CsClO4 (F-43m): calculated and measured properties

### Volume
| source | value | notes |
|---|---|---|
| r2SCAN | 23.9 Å³/atom | calculated |
| experiment | 21.01 Å³/atom | diffraction |